First-principles data

[r2SCAN] NaScS2 in R-3m: ρ = 2.205 g/cm^3, mean nearest-neighbor separation = 2.565 angstrom, a-axis lattice constant = 3.823 angstrom, cell length c = 23.58 angstrom, mean bond length between the Na site and its 2 nearest neighbours = 2.553 angstrom
[LDA] SnMg2GeN4 in Pmn2_1: atomic volume = 12.6 Å³/atom
[rVV10] GeZr2S3Se3 in P3m1, (10-10) biaxial strain, ε = -1.5%: atomic volume = 23.1 Å³/atom
[HSE06] Cu3Ti in Pm-3m: N(E) within ~0.2 eV of E_F = 0.738 states/eV per atom, degree of spin polarisation around E_F = 42.26 %, maximum site-projected spin moment = 1.420 Bohr magnetons
[HISS] ScAgFr2Br2Cl4 in I4/mmm: calculated smallest direct gap = 5.316 eV
[LDA] Cd2GeSe4 in I-42m, (001) biaxial strain, ε = +2.4%: atomic volume = 26.6 Å³/atom
[r2SCAN+D3(BJ)] LaBrI2 in Cmcm: electron effective mass m* = 2.01 mₑ
[PET-OMat-S (machine-learned potential)] Nb3Au in Pm-3n, +1.5% biaxial strain in the (111) plane: atomic volume = 18.1 Å³/atom; vs experiment: unstrained Nb3Au (Pm-3n): volume = 17.66 Å³/atom (diffraction)
[r2SCAN] ZnS in P3m1, (0001) biaxial strain, ε = +1.6%: a-axis lattice constant = 3.869 angstrom, cell length c = 24.70 angstrom, ρ = 4.042 g/cm^3, mean nearest-neighbor separation = 2.341 angstrom, shortest bond length from S to its first coordination sphere = 2.338 angstrom, distance from sulfur to the furthest atom in its first coordination sphere = 2.357 angstrom; vs experiment: unstrained ZnS (phase not stated): density = 4.087 g/cm³ (298 K)
[PBEsol] Ti2Si3C5 in R3m: bulk modulus K = 198 GPa
[PET-MAD-S 1.6 (machine-learned potential)] monoclinic Pt3Si: formation energy per atom = -0.52 eV atom⁻¹; vs experiment: Pt3Si (phase not stated): formation enthalpy = -211 kJ/mol, or -0.546 eV/atom (298 K)
[TM] AlAg2Ba2 in Immm: atomic volume = 28.9 Å³/atom
[r2SCAN] SnCuP2 in I-42d: min. optical phonon freq. at Γ (imag. as negative) = 91.69 cm⁻¹
[PBEsol] Nb2WCN2 in Amm2: bulk modulus K = 349 GPa
[r2SCAN] AlSc3Si2 in Immm, under +2.25% shear between [100] and [010]: min. optical phonon freq. at Γ (imag. as negative) = 153.3 cm⁻¹
[Stillinger-Weber (force field)] cinnabar-type CdTe, uniaxial strain ∥ [1-100]: +1% (remark: without LO-TO splitting): highest optical phonon frequency at Γ = 142 cm⁻¹; vs experiment: unstrained CdTe (F-43m): highest zone-centre phonon = 141 cm⁻¹ (Raman scattering)
[r2SCAN+SOC] BaMgHfSe4 in P4/nbm (remark: doubtful: it includes the strain energy of another functional's geometry): formation energy per atom = -1.69 eV atom⁻¹
[PET-OMat-S (machine-learned potential)] CaNa2KH5 in Immm: min. optical phonon freq. at Γ (imag. as negative) = -168.0 cm⁻¹
[PBEsol] GaAl3P3As in Pm: min. optical phonon freq. at Γ (imag. as negative) = 74.87 cm⁻¹
[HSE06] CdZnBe2Se4 in Pm: calculated smallest direct gap = 2.836 eV
[HSE06] LiKO in F-43m, at the lattice parameters of LiAgO: calculated energy gap = 4.86 eV
[B3LYP] WO3 in P-421m, +1.5% biaxial strain in the (001) plane, other dimensions held: min. optical phonon freq. at Γ (imag. as negative) = 71.06 cm⁻¹
[LDA] zinc-blende CoN, uniaxial strain ∥ [110]: -1.5% (remark: without LO-TO splitting): highest optical phonon frequency at Γ = 673 cm⁻¹
[PBEsol] GaCd2Au in R3m: formation energy per atom = -0.02 eV atom⁻¹
[LDA] RuRb2O2Cl4 in I4/mmm: min. optical phonon freq. at Γ (imag. as negative) = -110.4 cm⁻¹
[PBEsol] GaPt2Zr in P6_3/mmc: N(E) within ~0.2 eV of E_F = 0.486 states/eV per atom, isotropic shear modulus μ (Hill approximation) = 69.32 GPa, Young's modulus (Voigt–Reuss–Hill average) = 186.1 GPa, C11 = 299.8 GPa, C12 = 170.2 GPa, C13 = 123.2 GPa
[HSE06] MoV2TiO6 in R3 (remark: doubtful): calculated energy gap = 1.32 eV
[r2SCAN+rVV10] Al3Co4W in I4/mmm, at the lattice parameters of WRu4Al3: N(E) within ~0.2 eV of E_F = 0.329 states/eV per atom, degree of spin polarisation around E_F = 54.28 %, maximum site-projected spin moment = 1.003 Bohr magnetons
[PBEsol] Zn2CdSe2Te in P3m1: min. optical phonon freq. at Γ (imag. as negative) = 29.51 cm⁻¹, isotropic average of the lattice thermal conductivity tensor at 300 K = 3.896 W/m·K, κ_L (⊥ c, 300 K) = 4.222 W/m·K, c-axis phonon thermal conductivity κ_ph at T = 300 K = 3.243 W/m·K, direction-averaged lattice contribution to the thermal conductivity at 300 K with every element isotopically pure = 3.978 W/m·K
[PBEsol] GaAgTi in P4/nmm: min. optical phonon freq. at Γ (imag. as negative) = 63.48 cm⁻¹, basal-plane ρ_e-ph at 300 K = 40.47 μΩ-cm, ρ_c (phonon-limited, 300 K) = 69.79 μΩ-cm, electron-phonon coupling constant λ = 0.616, electron mean free path at 300 K = 3.738 nm
[PET-OMat-S (machine-learned potential)] MgLiSb in P6_3mc: bulk modulus K = 30 GPa
[PBEsol] ZrHfN2 in P4/mmm: bulk modulus K = 277 GPa